DFT results

| Compound | Space group | Case | Method | Remark | Result | measured |
|---|---|---|---|---|---|---|
| B2 Fe5 Si1 | I4/mcm, no. 140 | C at the B position, 1/8 substitution | r2SCAN+rVV10 | - | average DOS within approximately ±0.4 eV of the Fermi level 0.534 states/eV per atom; spin polarization near the Fermi level -42.26 %; total magnetization of the cell 44.88 μB; largest local magnetic moment (spin contribution) 2.618 μB | - |
| LaAuAgGe2 | I-4m2 | (100) surface, 8.7 Å film | HISS | doubtful: it includes the strain energy of another functional's geometry | surface formation energy 1.24 J m⁻² | - |
| O8 Pb2 Te1 U1 | P21/c, no. 14 | neutral O vacancy (site 2 of 4), 24-atom host supercell, chemical potentials taken from the elemental phases | r2SCAN+rVV10 | - | formation energy E_f 3.29 eV | - |
| Co1 Mo2 Ni3 Si6 | Pm, no. 6 | - | DFT (PBEsol) | - | average DOS within approximately ±0.4 eV of the Fermi level 0.511 states/eV per atom; alloy formation enthalpy from the R3m parent compounds MoNi2Si3 and MoCo2Si3 8.495 meV per atom | - |
| (010)-oriented ordered Cs0.75Na0.25Te surface | Immm, no. 71 | 9.7-Å-thick slab | SCAN+rVV10 | doubtful: it includes the strain energy of another functional's geometry | surface formation energy 0.38 J m⁻² | - |
| Pb5S2SeTe2 | C2/m | neutral Te vacancy, 30-atom cell, from the pure elements | hybrid DFT (HSE06) | doubtful | formation energy E_f 1.87 eV | - |
| (101)-oriented Co1 Ti2 surface | I4/mmm, no. 139 | 11.3-Å-thick slab | hybrid DFT (HSE06) | doubtful: it includes the strain energy of another functional's geometry | surface formation energy 2.73 J m⁻² | - |
| (001)-oriented Pt4 Rh5 surface | I4/mmm, no. 139 | 7.7-Å-thick slab | DFT (r2SCAN) | - | average DOS within approximately ±0.2 eV of the Fermi level 1.661 states/eV per atom | - |
| Mg1 Rh4 Ti1 Zn2 | P4/mmm, no. 123 | - | hybrid DFT (HSE06) | - | average DOS within approximately ±0.4 eV of the Fermi level 0.298 states/eV per atom | - |
| BeAcGeH | P3m1 | neutral Ge vacancy, 36-atom cell, from the pure elements | SevenNet-l3i5 (machine-learned potential) | - | formation energy E_f 1.89 eV | - |
| Cu8 In3 Mg1 | P3m1, no. 156 | Pb at the In position (next to 12 Cu, 3 In and 1 Mg), 1/9 substitution | DFT (r2SCAN) | - | substitution energy E_sub 0.78 eV | - |
| Cu2 La1 Ni3 | P6/mmm, no. 191 | Mn at the Cu position, 1/12 substitution | SCAN+rVV10 | doubtful: it includes the strain energy of another functional's geometry | substitution energy E_sub 0.02 eV | - |
| BeP2 | C2/c | - | hybrid DFT (HSE06) | - | computed largest E_g near the Fermi energy 1.545 eV; computed ε(lowest unoccupied) − ε(highest occupied) 1.545 eV | - |
| Pb2Cd6S3Se5 | Cm | N substituting for S (site 2 of 3), 1 in 6 | hybrid DFT (HSE06) | - | computed largest E_g near the Fermi energy 0.608 eV; computed ε(lowest unoccupied) − ε(highest occupied) 0.000 eV | - |
| Sn1 W3 | Pm-3n, no. 223 | - | hybrid DFT (HSE06) | - | average DOS within approximately ±0.4 eV of the Fermi level 0.408 states/eV per atom | - |
| Cd2Zn2S3Te | R3m | (11-20) surface, 8.1 Å film | GAM | - | E_vac − E_VBM 5.47 eV | - |
| L12 FePt3 | Pm-3m | - | OFR2 | not the ground state | average DOS within approximately ±0.4 eV of the Fermi level 0.988 states/eV per atom; spin polarization near the Fermi level -34.38 %; largest local magnetic moment (spin contribution) 3.319 μB | ordered moment = 3.3 μB (for Fe, neutron diffraction) |
| ordered Mg0.25Cd0.75S0.75Se0.25 | P1, no. 1 | Cu at the Cd position (next to 3 S and 1 Se), 1/12 substitution | DFT (LDA) | - | computed largest E_g near the Fermi energy 0.649 eV; computed ε(lowest unoccupied) − ε(highest occupied) 0.000 eV | - |
| Ga2 La5 Ru3 | I213, no. 199 | - | DFT (PBEsol) | - | computed ε(lowest unoccupied) − ε(highest occupied) 0.000 eV | - |
| ordered Cs0.5Rb1.5TlCl5 | Pmm2, no. 25 | - | DFT (PBEsol) | - | average volume per atom 33.9 Å³ per atom | - |
| La3 O12 Ti4 | Amm2, no. 38 | neutral La vacancy (site 1 of 3), 38-atom host supercell, chemical potentials taken from the elemental phases | hybrid DFT (HSE06) | doubtful: it includes the strain energy of another functional's geometry | formation energy E_f 7.36 eV | - |
| (100)-oriented scheelite-type RbO4I surface | - | 9.0-Å-thick slab | DFT (PBEsol) | - | surface formation energy 0.27 J m⁻² | - |
| (001)-oriented wolframite-type magnesium molybdate surface | P2/c, no. 13 | 7.3-Å-thick slab | HISS | - | E_vac − E_VBM 9.04 eV | - |
| (11-20)-oriented Al1 Ga2 Ni4 Y1 surface | R-3m, no. 166 | 6.0-Å-thick slab | PET-OMat-S (machine-learned potential) | - | surface formation energy 1.46 J m⁻² | - |
| (010)-oriented Bi1 Fe1 Sc4 surface | C2/c, no. 15 | 12.4-Å-thick slab | TASK | - | computed bandgap 0.00 eV | - |
| Cs1 La1 S2 | R-3m, no. 166 | - | DFT (r2SCAN) | - | average volume per atom 32.9 Å³ per atom | - |
| Cu2 S3 Se1 V1 | Cm, no. 8 | - | vdW-DF | doubtful: it includes the strain energy of another functional's geometry | alloy formation enthalpy from the P-42m parent compounds Cu2VS4 and Cu2VSe4 -2.239 meV per atom | - |
| CuAu-ordered copper aluminum disulfide | - | Co at the Cu position, 1/16 substitution | DFT (r2SCAN) | - | a-axis lattice constant 3.706 Å; c lattice constant 5.332 Å; average distance from the impurity site to the 4 nearest atoms 2.276 Å; atomic volume change ΔΩ/Ω_0 -0.032 % | - |
| scheelite-type barium molybdate | I41/a, no. 88 | Si at the O position, 1/16 substitution | DFT (LDA) | - | computed largest E_g near the Fermi energy 2.018 eV; computed ε(lowest unoccupied) − ε(highest occupied) 0.878 eV | undoped BaMoO4 (scheelite, I41/a): optical gap = 4.3 eV (powder, solid-state synthesis at 900 C, crystallite size 154 nm, UV-Vis absorption) |
| ordered W0.75Mo0.25S1.5Te0.5 | P-6m2, no. 187 | - | optB88-vdW | - | computed ε(lowest unoccupied) − ε(highest occupied) 0.043 eV | - |
| Al5 Co1 Cu1 Pt1 | P4mm, no. 99 | - | DFT (PBEsol) | - | formation energy -0.44 eV atom⁻¹ | - |
| (010)-oriented C1 Fe2 Ge2 La1 Y1 surface | Cm, no. 8 | 8.0-Å-thick slab | hybrid DFT (HSE06) | - | average DOS within approximately ±0.2 eV of the Fermi level 0.284 states/eV per atom; spin polarization near the Fermi level 35.22 %; largest local magnetic moment (spin contribution) 2.268 μB | - |